Q: What does DFT (r2SCAN) give for H2Mg2SiO5 [Imm2] ((001) plane strained biaxially by +1%)?
A: The a is 8.555 Å, the b-axis length is 10.83 Å, the unit cell dimension c is 5.016 Å, the density ρ is 2.268 g/cm^3, the mean nearest-neighbour distance is 1.463 Å and the shortest Si–neighbor distance in the first coordination shell is 1.620 Å.

Q: What does DFT-PBE give for Co8Ti6Be15 [Fm-3m]?
A: The a is 10.62 Å.

Task: estimate the DFT-PBE result for Co9NbTaTi [P4mm].
Answer: a 3.615 Å, unit cell dimension c 10.82 Å, density ρ 10.01 g/cm^3 and mean nearest-neighbour distance 2.541 Å

Q: What does DFT-PBE give for AlFeLa2O6 [R-3] (remark: not the ground state)?
A: The a is 5.537 Å, the unit cell dimension c is 13.37 Å, the density ρ is 6.410 g/cm^3, the mean nearest-neighbour distance is 2.036 Å, the shortest Al–neighbor distance in the first coordination shell is 1.924 Å and the maximum distance from Al to its first-shell neighbors is 1.924 Å.

Q: What does DFT-PBEsol give for ZnPdTi2 [P4/mmm]?
A: The a is 3.189 Å, the unit cell dimension c is 5.941 Å, the density ρ is 7.353 g/cm^3 and the mean nearest-neighbour distance is 2.696 Å.

Q: What does DFT-PBEsol give for ordered Sc0.75In0.25N [I4/mmm]?
A: The a is 4.516 Å, the unit cell dimension c is 9.069 Å, the density ρ is 5.490 g/cm^3 and the mean nearest-neighbour distance is 2.230 Å.

Task: estimate the DFT-PBEsol result for ordered Mg0.5Zn0.5O [P3m1] ((0001) plane strained biaxially by +1%).
Answer: a 3.300 Å, unit cell dimension c 5.068 Å, density ρ 4.228 g/cm^3, mean nearest-neighbour distance 1.981 Å, shortest Mg–neighbor distance in the first coordination shell 1.973 Å and maximum distance from Mg to its first-shell neighbors 1.995 Å

Q: What does PBE+U give for LiCaVO4 [Cmcm]?
A: The a is 6.070 Å, the b-axis length is 9.150 Å and the unit cell dimension c is 6.669 Å.

Q: What does r2SCAN+D3(BJ) give for HfSnSe2Te2 [Pm] (-1.2% biaxial strain in the (100) plane)?
A: The a is 6.671 Å, the b-axis length is 3.785 Å, the unit cell dimension c is 6.901 Å, the density ρ is 6.771 g/cm^3, the mean nearest-neighbour distance is 2.723 Å and the shortest Te–neighbor distance in the first coordination shell is 2.881 Å.

Task: estimate the DFT-PBEsol result for O3-RhNaO2 [R-3m] ((0001) plane strained biaxially by -0.75%).
Answer: a 3.098 Å, unit cell dimension c 15.34 Å, density ρ 6.168 g/cm^3, mean nearest-neighbour distance 2.132 Å, shortest Na–neighbor distance in the first coordination shell 2.364 Å and maximum distance from Na to its first-shell neighbors 2.364 Å
In experiments on unstrained RhNaO2 (R-3m), a = 3.097, c = 15.527 Å (diffraction).

Q: What does DFT-PBE give for Si2P2O [Cmc21] (-1% biaxial strain in the (001) plane)?
A: The a is 10.00 Å, the b-axis length is 6.304 Å, the unit cell dimension c is 5.922 Å, the density ρ is 2.386 g/cm^3, the mean nearest-neighbour distance is 1.899 Å and the shortest O–neighbor distance in the first coordination shell is 1.683 Å.

Task: estimate the r2SCAN+D3(BJ) result for SnSSe [Cm] ((001) plane strained biaxially by -2%).
Answer: a 13.52 Å, b-axis length 3.670 Å, unit cell dimension c 9.049 Å, density ρ 5.286 g/cm^3, mean nearest-neighbour distance 2.607 Å and shortest S–neighbor distance in the first coordination shell 2.570 Å

Task: estimate the r2SCAN+D3(BJ) result for dihydrogen monoxide (H2O) [P42nm] (+1.2% [001] uniaxial strain) (remark: doubtful).
Answer: a 3.334 Å

Task: estimate the DFT-PBE result for quartz (silicon(IV) oxide) [P3121] ((0001) plane strained biaxially by +1.5%).
Answer: a 5.098 Å, unit cell dimension c 5.500 Å, density ρ 2.418 g/cm^3, mean nearest-neighbour distance 1.637 Å, shortest O–neighbor distance in the first coordination shell 1.637 Å and maximum distance from O to its first-shell neighbors 1.639 Å
When unstrained SiO2 (low quartz (α-quartz), P3121) is measured, a = 4.913 Å. When unstrained SiO2 (α-quartz (low quartz), P3121) is measured, the density is 2.65 g/cm³.

Q: What does DFT (LDA) give for Sn2AgIrHf2 [R3m] (+1.6% [1-100] uniaxial strain)?
A: The a is 4.501 Å, the unit cell dimension c is 21.66 Å, the density ρ is 11.85 g/cm^3, the mean nearest-neighbour distance is 2.673 Å, the shortest Sn–neighbor distance in the first coordination shell is 2.697 Å and the maximum distance from Sn to its first-shell neighbors is 3.161 Å.

Task: estimate the DFT-PBEsol result for HfN [P63/mmc] (at 5 GPa).
Answer: a 3.102 Å, unit cell dimension c 5.349 Å, density ρ 14.34 g/cm^3, mean nearest-neighbour distance 2.235 Å, shortest Hf–neighbor distance in the first coordination shell 2.235 Å and maximum distance from Hf to its first-shell neighbors 2.235 Å
In experiments on HfN (NaCl type, Fm-3m) at ambient pressure, the density is 13.8 g/cm³ (X-ray density).

Q: What does DFT (r2SCAN) give for ordered Ge0.375Si0.625 [Cm] (pressure: 2 GPa)?
A: The a is 14.40 Å, the b-axis length is 3.861 Å, the unit cell dimension c is 6.677 Å, the density ρ is 3.618 g/cm^3, the mean nearest-neighbour distance is 2.358 Å and the shortest Ge–neighbor distance in the first coordination shell is 2.367 Å.

Q: What does rev-vdW-DF2 give for WMoSe2Te2 [P3m1] (-2% biaxial strain in the (0001) plane)?
A: The a is 3.350 Å, the unit cell dimension c is 13.72 Å, the density ρ is 8.627 g/cm^3, the mean nearest-neighbour distance is 2.601 Å, the shortest Se–neighbor distance in the first coordination shell is 2.541 Å and the maximum distance from Se to its first-shell neighbors is 2.548 Å.

Q: What does DFT-PBE give for WTiO5 [I4mm]?
A: The a is 5.173 Å, the unit cell dimension c is 9.293 Å, the density ρ is 4.163 g/cm^3 and the mean nearest-neighbour distance is 1.861 Å.

Q: What does DFT-PBEsol give for a two-dimensional structure of germanium(II) selenide (GeSe) (uniaxial ε = +1.5% along the shortest lattice translation)?
A: The a is 4.000 Å, the b-axis length is 4.023 Å, the mean nearest-neighbour distance is 2.500 Å, the z_max − z_min of the atomic positions is 2.651 Å, the shortest Se–neighbor distance in the first coordination shell is 2.500 Å and the maximum distance from Se to its first-shell neighbors is 2.688 Å.

Q: What does PBE+D3(BJ) give for NbW3S7Se [Pm] (+2% biaxial strain in the (001) plane)?
A: The a is 5.670 Å, the b-axis length is 3.271 Å, the unit cell dimension c is 12.00 Å, the density ρ is 7.071 g/cm^3, the mean nearest-neighbour distance is 2.434 Å and the shortest W–neighbor distance in the first coordination shell is 2.413 Å.

Q: What does DFT-PBE give for GaAlNAs [R3m]?
A: The a is 3.624 Å, the unit cell dimension c is 18.09 Å, the density ρ is 4.496 g/cm^3 and the mean nearest-neighbour distance is 2.077 Å.

Q: What does DFT-PBEsol give for Nb2Ti2CN3 [Pmmm]?
A: The a is 3.056 Å, the b-axis length is 4.312 Å, the unit cell dimension c is 6.137 Å, the density ρ is 6.891 g/cm^3, the mean nearest-neighbour distance is 2.148 Å and the shortest C–neighbor distance in the first coordination shell is 2.135 Å.

Task: estimate the DFT-PBEsol result for WTi [Cmmm] (+3% [010] uniaxial strain).
Answer: a 3.114 Å, b-axis length 4.639 Å, unit cell dimension c 4.362 Å, density ρ 12.21 g/cm^3, mean nearest-neighbour distance 2.680 Å and shortest Ti–neighbor distance in the first coordination shell 2.680 Å

Q: What does DFT-PBE give for NiAs-type SnPt?
A: The a is 4.183 Å, the unit cell dimension c is 5.513 Å, the density ρ is 12.48 g/cm^3 and the mean nearest-neighbour distance is 2.768 Å.
Experiment gives it a = 4.1, c = 5.43 Å (NiAs type) and a density of 13.18 g/cm³ (niggliite, nickeline group).

Q: What does DFT (r2SCAN) give for MoNbGe2Si2 [Pm] ((001) plane strained biaxially by -0.75%)?
A: The a is 6.253 Å, the b-axis length is 3.365 Å, the unit cell dimension c is 8.747 Å, the density ρ is 7.043 g/cm^3, the mean nearest-neighbour distance is 2.548 Å and the shortest Mo–neighbor distance in the first coordination shell is 2.553 Å.

Task: estimate the DFT-PBE result for FeZr6Te2 [P-62m] ((0001) plane strained biaxially by +3%).
Answer: a 8.069 Å, unit cell dimension c 3.524 Å, density ρ 7.174 g/cm^3, mean nearest-neighbour distance 2.842 Å, shortest Fe–neighbor distance in the first coordination shell 2.608 Å and maximum distance from Fe to its first-shell neighbors 2.608 Å
As measured, unstrained FeZr6Te2 (P-62m) has a = 7.752, c = 3.626 Å (single crystal, single-crystal diffraction).

Task: estimate the PBE+U result for Cr2Ti3Na4O12 [P1].
Answer: a 5.327 Å, b-axis length 5.346 Å and unit cell dimension c 9.619 Å

Task: estimate the DFT-PBEsol result for GeSiN2O [Cm] (+1% [100] uniaxial strain).
Answer: a 5.703 Å, b-axis length 9.119 Å, unit cell dimension c 5.004 Å, density ρ 3.695 g/cm^3, mean nearest-neighbour distance 1.722 Å and shortest N–neighbor distance in the first coordination shell 1.724 Å

Task: estimate the DFT-PBEsol result for Al2Ga4P5As [Pmm2] (-1.5% [010] uniaxial strain).
Answer: a 3.881 Å, b-axis length 3.821 Å, unit cell dimension c 16.56 Å, density ρ 3.805 g/cm^3, mean nearest-neighbour distance 2.360 Å and shortest Ga–neighbor distance in the first coordination shell 2.350 Å

Q: What does DFT-PBEsol give for SnInAg6 [P4/mmm]?
A: The a is 4.160 Å, the unit cell dimension c is 8.300 Å, the density ρ is 10.18 g/cm^3 and the mean nearest-neighbour distance is 2.930 Å.

Q: What does DFT-PBEsol give for SnTiPb2O6 [Pmm2] ((001) plane strained biaxially by +0.75%)?
A: The a is 4.028 Å, the b-axis length is 7.995 Å, the unit cell dimension c is 4.109 Å, the density ρ is 8.495 g/cm^3, the mean nearest-neighbour distance is 2.052 Å and the shortest Ti–neighbor distance in the first coordination shell is 1.775 Å.